With LDA, we obtain for AlB2-type VB2 in P6/mmm a V/N of 7.5 Å3/atom. When VB2 (P6/mmm) is measured, the volume is 7.93 Å³/atom (295 K, diffraction).
With B3LYP, we obtain for chalcostibite CuSbS2 in Pnma a V/N of 23.3 Å3/atom. When CuSbS2 (Pnma) is measured, the volume is 20.70 Å³/atom (diffraction).